Calculated properties

Sn4TeS3 (Pmn21) was studied in HSE06, where its calculated band gap equals 0.78 eV.
Within HSE06, rhombohedral LaAlO3 is found to have a calculated band gap of 5.31 eV. In the lab, it shows a band gap of 5.6 eV (single crystal, optical measurement).